First-principles data

Within M06-SX, Cd substituting for Ca (11-fold site) in Ca3SiO [Imma] (4.17% Cd) is found to have a theoretical largest spacing between adjacent energy levels near the Fermi level of 0.500 eV and a theoretical highest occupied to lowest unoccupied eigenvalue gap of 0.500 eV. In experiments on undoped Ca3SiO (Imma), the band gap is 0.87 eV (powder, diffuse reflectance).

GaAl5P4As2 [Cm] was studied in HSE06@PBE, where its theoretical largest spacing between adjacent energy levels near the Fermi level equals 2.387 eV and its theoretical highest occupied to lowest unoccupied eigenvalue gap equals 2.387 eV.

Ga substituting for Al (site 3 of 3) in InAl3PAs3 [Pmm2] (1 in 12) was studied in HSE06, where its theoretical largest spacing between adjacent energy levels near the Fermi level equals 1.923 eV and its theoretical highest occupied to lowest unoccupied eigenvalue gap equals 1.923 eV.

Within TPSS, wurtzite cadmium(II) telluride is found to have a theoretical largest spacing between adjacent energy levels near the Fermi level of 0.911 eV and a theoretical highest occupied to lowest unoccupied eigenvalue gap of 0.911 eV. In experiments on CdTe (P63mc), the band gap is 1.47 eV (film, UV-Vis absorption).

A neutral lithium self-interstitial in Cl6Li2RbY [R-3, #148] (40 atoms per supercell) was studied in HSE12s, where its theoretical largest spacing between adjacent energy levels near the Fermi level equals 6.540 eV, its total magnetic moment per cell equals 1 Bohr magnetons and its maximum local spin moment equals 0.153 Bohr magnetons.

Within evGW0@r2SCAN, a neutral gallium antisite on the yttrium site (site 1 of 2) in GaO3Y [C2/c, #15] (40 atoms per supercell) is found to have a theoretical largest spacing between adjacent energy levels near the Fermi level of 5.111 eV and a theoretical highest occupied to lowest unoccupied eigenvalue gap of 5.111 eV.

A neutral oxygen-site vacancy in BaH4O4P2 [Ccce, #68] (44 atoms per supercell) was studied in DD-RSH-CAM, where its theoretical largest spacing between adjacent energy levels near the Fermi level equals 6.866 eV and its theoretical highest occupied to lowest unoccupied eigenvalue gap equals 6.866 eV.

A neutral cadmium-site vacancy in Cd2HgS4Zn [Pmm2, #25] (32 atoms per supercell) was studied in HSE06, where its theoretical largest spacing between adjacent energy levels near the Fermi level equals 1.812 eV and its theoretical highest occupied to lowest unoccupied eigenvalue gap equals 0.000 eV.

Within HSE06, phosphorus on the nitrogen site (6-fold site) in Mg5N4Zn [Pmmn, #59] (1 in every 16 substituted) is found to have a theoretical largest spacing between adjacent energy levels near the Fermi level of 1.774 eV and a theoretical highest occupied to lowest unoccupied eigenvalue gap of 1.774 eV.

A neutral F interstitial in RaB2PbO6 [R-3] (30-atom cell) was studied in HSE06 (remark: doubtful), where its theoretical largest spacing between adjacent energy levels near the Fermi level equals 2.976 eV.

Within r2SCAN+rVV10, cobalt on the sulfur site (site 1 of 3) in hafnium trisulphide [P21/m, #11] (1 in every 24 substituted) is found to have a theoretical largest spacing between adjacent energy levels near the Fermi level of 0.414 eV and a theoretical highest occupied to lowest unoccupied eigenvalue gap of 0.414 eV. In experiments on undoped HfS3 (ZrSe3 type, P21/m), the optical gap is 2.8 eV (optical absorption).

lithium niobite (LiNbO2) was studied in LDA+U, where its theoretical largest spacing between adjacent energy levels near the Fermi level equals 1.601 eV and its theoretical highest occupied to lowest unoccupied eigenvalue gap equals 1.601 eV.

Cd2Mg3Se8Zn3 [Pm, #6] was studied in PBEsol, where its theoretical largest spacing between adjacent energy levels near the Fermi level equals 1.220 eV and its theoretical highest occupied to lowest unoccupied eigenvalue gap equals 1.220 eV.

AgCNO [Cmcm, #63] was studied in LDA, where its theoretical largest spacing between adjacent energy levels near the Fermi level equals 1.835 eV and its theoretical highest occupied to lowest unoccupied eigenvalue gap equals 1.835 eV. When it is measured, the optical gap is 4.0 eV (optical).

Within evGW0@PBEsol, α-rubidium azide is found to have a theoretical largest spacing between adjacent energy levels near the Fermi level of 7.129 eV and a theoretical highest occupied to lowest unoccupied eigenvalue gap of 7.129 eV.

Within HSE06, AlBi2LaO6 [R3, #146] is found to have a theoretical largest spacing between adjacent energy levels near the Fermi level of 4.040 eV and a theoretical highest occupied to lowest unoccupied eigenvalue gap of 4.040 eV.

Within LAK, a neutral oxygen interstitial in Cd6Se5Te [Pmm2, #25] (24 atoms per supercell) is found to have a theoretical largest spacing between adjacent energy levels near the Fermi level of 1.085 eV and a theoretical highest occupied to lowest unoccupied eigenvalue gap of 1.085 eV.

Within PBEsol, niobium on the indium site in tetragonal silver indium disulfide (1 in every 10 substituted) is found to have a theoretical largest spacing between adjacent energy levels near the Fermi level of 0.485 eV and a theoretical highest occupied to lowest unoccupied eigenvalue gap of 0.000 eV. Measurements on undoped AgInS2 (chalcopyrite, I-42d) find a band gap of 1.9 eV (298 K, low-temperature form).

Within HSE06, bismuth on the tellurium site (site 1 of 3) in magnesium telluride [R3m, #160] (1 in every 21 substituted) is found to have a theoretical largest spacing between adjacent energy levels near the Fermi level of 1.545 eV, a theoretical highest occupied to lowest unoccupied eigenvalue gap of 0.858 eV, a total magnetic moment per cell of 1 Bohr magnetons and a maximum local spin moment of 0.322 Bohr magnetons. When undoped MgTe (phase not stated) is measured, the band gap is 3.5 eV (approximate value).

Within DD-PBE0, a neutral Br vacancy (site 2 of 2) in Ga2PbBr6 [R3] (36-atom cell) (remark: doubtful) is found to have a theoretical largest spacing between adjacent energy levels near the Fermi level of 2.123 eV.

Within r2SCAN, Ti substituting for Te (4-fold site) in Ga2Te5 [I4/m] (1 in 40) is found to have a theoretical largest spacing between adjacent energy levels near the Fermi level of 0.908 eV and a theoretical highest occupied to lowest unoccupied eigenvalue gap of 0.908 eV. In experiments on Ga2Te5 (I4/m), the smallest direct gap is 1.36 eV (film, optical absorption corrected for scattering).

Within HSE06, Si3Sn [P-4m2, #115] is found to have a theoretical largest spacing between adjacent energy levels near the Fermi level of 0.591 eV and a theoretical highest occupied to lowest unoccupied eigenvalue gap of 0.591 eV.

Within HSE06, a neutral zirconium-site vacancy (site 2 of 2) in N6WZr3 [Cmc21, #36] (40 atoms per supercell) is found to have a theoretical largest spacing between adjacent energy levels near the Fermi level of 1.639 eV and a theoretical highest occupied to lowest unoccupied eigenvalue gap of 1.639 eV.

Bismuth on the magnesium site in spinel dimagnesium silicate (Bi doping level: 25%) was studied in PBEsol+D3(BJ) (remark: doubtful: the moment doesn't fit the electron count, so bands are partly filled on this k-mesh), where its theoretical largest spacing between adjacent energy levels near the Fermi level equals 1.307 eV and its theoretical highest occupied to lowest unoccupied eigenvalue gap equals 0.000 eV. When undoped Mg2SiO4 (forsterite, Pnma) is measured, the band gap is 8.4 eV (single crystal).